Computed values

hexagonal LaBr3 (P6_3/m)
functional: PBE0
cell volume per atom: 31.7 Å3/atom
experimental value: volume 30.98 Å³/atom (diffraction)

half-Heusler ZrCoSb
functional: MS2
aggregate shear modulus: 87.8 GPa
isotropic Young's modulus: 220 GPa
Poisson's ratio (polycrystalline average): 0.251
C11: 296 GPa
C12: 72.7 GPa
C13: 72.7 GPa
experimental value: Young's modulus 207 GPa (half-Heusler, polycrystal, spark plasma sintered, PEM)

LiV3O8 (P2_1/m)
functional: optB86b-vdW
remark: without LO-TO splitting
highest Γ-point phonon frequency: 1030 cm^-1

AlAs
functional: rev-vdW-DF2
compression modulus: 69 GPa
experimental value: bulk modulus 77 GPa (zincblende)